Simulation summary

With PBEsol, we obtain for rocksalt magnesium sulphide (No. 225) an average volume per atom of 17.4 Å³ per atom. Experimentally, it has a volume of 17.61 Å³/atom (diffraction). With LDA, we obtain for CaCd2ZnO4 (No. 74) an electron effective mass of 0.21 mₑ. With BEEF-vdW, we obtain for CdI2-type SiS2 (P-3m1) (-1.5% biaxial strain in the (0001) plane) an average volume per atom of 19.1 Å³ per atom. Measurements on unstrained SiS2 (I-42d) find a volume of 21.34 Å³/atom (diffraction). With PBEsol, we obtain for In3Ga2AlP6 (No. 21) (remark: without LO-TO splitting) an ω_max(Γ) of 415 cm^-1. Calculations on GaAl2P3 (Immm) (on the lattice of GaAl2As3) with PBEsol yield an average DOS within approximately ±0.2 eV of the Fermi level of 0.511 states/eV per atom. Calculations on AgHgPSe4 (No. 7) with SevenNet-l3i5+D3(BJ) (machine-learned potential) yield an average volume per atom of 24.0 Å³ per atom. With BLYP, we obtain for TiPH (F-43m) an average volume per atom of 15.0 Å³ per atom. Calculations on α-quartz silicon dioxide (No. 154) with PET-OMAD-S (machine-learned potential) yield a K0 of 34 GPa. When SiO2 (P3221) is measured, the bulk modulus is 38 GPa (α-quartz). Calculations on Pb4SeTe3 (No. 65) with r²SCAN yield a formation energy per atom of -0.54 eV atom⁻¹. Calculations on Mg5ZnTe6 (No. 162) ([0001] axis strained uniaxially by -2%) with HSE06 (remark: without LO-TO splitting) yield an ω_max(Γ) of 303 cm^-1. With rVV10, we obtain for Ta2NbSe6H3 (No. 8) a mh* (harmonic average over directions) of 1.476 mₑ, a Hill shear modulus of 30.70 GPa, an aggregate Young's modulus Y (VRH) of 77.17 GPa, a highest Gamma-point phonon wavenumber of the calculated cell of 1225 cm^-1, an enthalpy of mixing ΔH_mix from the R3m end members TaSe2H and NbSe2H of -0.698 meV atom⁻¹ and a Poisson's ratio (Voigt–Reuss–Hill average) of 0.257. With PBEsol, we obtain for SrCa2Zn2P4 (C2/m) a transverse acoustic velocity vT in polycrystalline form of 3.266 km s⁻¹ and a Debye temperature from elastic wave velocities of 393.5 K. With PBEsol, we obtain for BaPtZnIn (No. 160) ([0001] axis strained uniaxially by +1.5%) an average volume per atom of 26.0 Å³ per atom. With r2SCAN+rVV10, we obtain for TiSTe (P-6m2) an average volume per atom of 23.1 Å³ per atom. Calculations on MgSnZn2O4 (No. 25) with rVV10 yield a unit-cell edge length a of 3.438 Å, a b of 7.206 Å, a c lattice constant of 4.635 Å, a density of 4.885 g/cc and an average nearest-neighbor distance of 2.028 Å. With HSE06, we obtain for La6AsP3Se2 (No. 5) (biaxial ε∥ = +1.6%, (100) plane) an average volume per atom of 28.5 Å³ per atom. Calculations on inverse perovskite Ti3InN (under uniaxial strain of +4.5% in the [001] direction, other dimensions fixed) with MACE-MPA-0 (machine-learned potential) yield a min. optical phonon freq. at Γ (imag. as negative) of 119.8 cm^-1. With MACE-MPA-0 (machine-learned potential), we obtain for Ba2TaO4 (No. 139) (at p = 2 GPa) a min. optical phonon freq. at Γ (imag. as negative) of 76.14 cm^-1. Calculations on Ga4As3Sb (No. 160) with r²SCAN yield a unit-cell edge length a of 4.093 Å, a c lattice constant of 40.11 Å, a density of 5.354 g/cc and an average nearest-neighbor distance of 2.473 Å. Calculations on Cs2TeI4Cl2 (No. 139) with PET-MAD-S 1.6 (machine-learned potential) yield a highest Gamma-point phonon wavenumber of the calculated cell of 244.3 cm^-1. Calculations on zincblende mercuric telluride ([110] axis strained uniaxially by -1.5%) with PBEsol (remark: without LO-TO splitting) yield an ω_max(Γ) of 112 cm^-1. Experiment gives HgTe (zinc blende, F-43m) a highest zone-centre phonon of 116 cm⁻¹ (film, 1.5 K, resonant Raman scattering). Calculations on aluminium nitride (No. 225) (biaxial ε∥ = -1%, (110) plane) with PBEsol+D3 yield an average volume per atom of 8.1 Å³ per atom. Experiment gives unstrained AlN (P63mc) a volume of 10.43 Å³/atom (diffraction). With PET-OMAD-S (machine-learned potential), we obtain for Ge3Si (No. 115) ([001] axis strained uniaxially by -1.5%) an average volume per atom of 21.8 Å³ per atom. With LDA, we obtain for CSi9 (No. 160) an average DOS within approximately ±0.2 eV of the Fermi level of 0.044 states/eV per atom. With PBEsol, we obtain for TlCdBiCl6 (P312) a static dielectric constant ε0 of 11.8. With HSE06, we obtain for Pd3Cu2Ag (No. 164) a K0 of 138 GPa. With PBEsol, we obtain for Nb3Co2Ga3 (No. 189) a formation energy per atom of -0.29 eV atom⁻¹. With r2SCAN+D4, we obtain for MgZn3Se4 (No. 215) (remark: without LO-TO splitting) an ω_max(Γ) of 306 cm^-1. Calculations on Mg3HgO4 (No. 12) with r²SCAN yield an electron effective mass of 0.29 mₑ. Calculations on Ca2MgCrO6 (No. 87) with HSE06 (remark: doubtful) yield a mh* (harmonic average over directions) of 1.998 mₑ. Calculations on Zn5NiO6 (C2/m) (+1.5% shear strain between [100] and [010]) with PET-OMat-S (machine-learned potential) yield a strain energy of 0.453 meV atom⁻¹ and a shearing stress of 0.984 GPa. With PET-OMat-S (machine-learned potential), we obtain for Mg6HfO8 (No. 225) a longitudinal wave velocity of the polycrystalline aggregate of 7.188 km s⁻¹, a transverse acoustic velocity vT in polycrystalline form of 4.290 km s⁻¹ and a Debye temperature from elastic wave velocities of 639.5 K.